Calculations on Ge$_{2}$Ni$_{3}$PdSi$_{2}$ (Pm, monoclinic) ((001) plane strained biaxially by -1.5%) with PET-OMat-S (machine-learned potential) yield a volume of 13.5 A^3/atom.
Calculations on Cs$_{2}$I$_{6}$MnNi (P$\bar{3}$m1, trigonal) (uniaxially strained by -1.2% along [1$\bar{1}$00]) with DFT-PBE yield a volume of 40.6 A^3/atom.
With DFT-PBE, we obtain for ordered Ta$_{0.25}$Nb$_{0.75}$P (P1, triclinic) (P1 ordering, 44% unlike pairs) a volume of 15.9 A^3/atom.
Calculations on ordered W$_{0.75}$Mo$_{0.25}$ (P2/m, monoclinic) with DFT-PBEsol yield a volume of 15.6 A^3/atom.
With MACE-MPA-0 (machine-learned potential), we obtain for LiSnNO (Pca21) a volume of 13.5 A^3/atom.
Calculations on ordered Sn$_{0.25}$Si$_{0.75}$C (P$\bar{4}$3m, cubic) (under 12 GPa) with DFT (r2SCAN) yield a volume of 11.0 A^3/atom.
Calculations on TaNbN2 (P-6m2) (+2% biaxial strain in the (0001) plane) with DFT-PBE yield a volume of 11.0 A^3/atom.
Calculations on zinc-blende InSb (F-43m) (+2.4% uniaxial strain along [111]) with DFT (r2SCAN) yield a volume of 35.7 A^3/atom. Measurements on unstrained InSb (F-43m) find a volume of 33.85 Å³/atom (diffraction).
Calculations on AuCoCu$_{2}$Sn$_{4}$ (P3m1, trigonal) (uniaxially strained by -1% along [11$\bar{2}$0]) with DFT-PBEsol yield a volume of 18.6 A^3/atom.
Calculations on CdHgO2 (P4/mmm) with DFT-PBEsol yield a volume of 13.7 A^3/atom. In the lab, CdHgO2 (C2/m) shows a volume of 15.04 Å³/atom (diffraction).
Calculations on GaInLu$_{2}$O$_{6}$ (R3, rhombohedral) with DFT-PBEsol yield a volume of 12.4 A^3/atom.
Calculations on Fe$_{2}$In$_{9}$Nd (P6/mmm, hexagonal) with DFT-PBE yield a volume of 23.3 A^3/atom.
With DFT (r2SCAN), we obtain for Ga3P2Sb (I-4m2) a volume of 23.1 A^3/atom.
Calculations on Li3LaPBi (P3m1) with DFT (r2SCAN) yield a volume of 21.2 A^3/atom.
Calculations on CdCu$_{2}$O$_{4}$Sn (I4mm, tetragonal) (under 5 GPa) with optB88-vdW yield a volume of 12.0 A^3/atom.
Calculations on Li$_{3}$Pb (Fm$\bar{3}$m, cubic) with DFT-PBEsol yield a volume of 18.0 A^3/atom. In the lab, it shows a volume of 18.69 Å³/atom (diffraction).
With MACE-MPA-0 (machine-learned potential), we obtain for AgAl$_{12}$NiRh$_{2}$ (I4/mmm, tetragonal) (under 6 GPa) a volume of 14.6 A^3/atom.
With DFT-PBEsol, we obtain for AlGaInP$_{3}$ (P3m1, trigonal) a volume of 21.9 A^3/atom.
With Stillinger-Weber (force field), we obtain for ordered CdSe$_{0.5}$Te$_{0.5}$ (P3m1, trigonal) ((11$\bar{2}$0) plane strained biaxially by -0.5%) a volume of 30.5 A^3/atom.
Calculations on MgTe$_{3}$Zn$_{2}$ (P3m1, trigonal) with DFT-PBEsol yield a volume of 29.7 A^3/atom.
With PET-OMat-S (machine-learned potential), we obtain for HfO$_{8}$TiV$_{2}$ (Cmm2, orthorhombic) ((010) plane strained biaxially by +2%) a volume of 11.4 A^3/atom.
With optB88-vdW, we obtain for HgLuSn (F$\bar{4}$3m, cubic) a volume of 26.8 A^3/atom.
With DFT-PBEsol, we obtain for CoPdRu$_{2}$Si$_{8}$ (R3m, rhombohedral) (under 6 GPa) a volume of 13.9 A^3/atom.
With DFT-PBE, we obtain for Ag$_{3}$Cu$_{3}$Sn$_{2}$ (Pm, monoclinic) a volume of 17.2 A^3/atom.
With DFT-PBEsol, we obtain for CSTa$_{2}$ (Amm2, orthorhombic) a volume of 14.2 A^3/atom.
With DFT (r2SCAN), we obtain for GeNbO$_{8}$ScSi (I$\bar{4}$m2, tetragonal) a volume of 10.8 A^3/atom.
With PET-OMAD-S (machine-learned potential), we obtain for Ag$_{2}$BiCa$_{4}$Pb (R$\bar{3}$m, rhombohedral) a volume of 26.6 A^3/atom.
With DFT (LDA), we obtain for 6H-lead iodide a volume of 39.3 A^3/atom. When PbI2 (P3m1) is measured, the volume is 41.84 Å³/atom (diffraction).
Calculations on tungsten disulfide (P6$_{3}$/mmc, hexagonal) ((0001) plane strained biaxially by +1.2%) with GFN1-xTB (tight binding) yield a volume of 17.4 A^3/atom. In experiments on unstrained WS2 (P63/mmc), the volume is 17.68 Å³/atom (diffraction).
With r2SCAN+D3(BJ), we obtain for S$_{2}$Se$_{4}$Sn$_{3}$ (P3m1, trigonal) (uniaxially strained by +0.75% along [1$\bar{1}$00]) a volume of 25.2 A^3/atom.
With DFT-PBEsol, we obtain for B2 MgPd a volume of 15.5 A^3/atom. As measured, MgPd (Pm-3m) has a volume of 15.78 Å³/atom (diffraction).
Calculations on cobalt monosilicide (Pmmn, orthorhombic) with DFT-PBEsol yield a volume of 10.9 A^3/atom.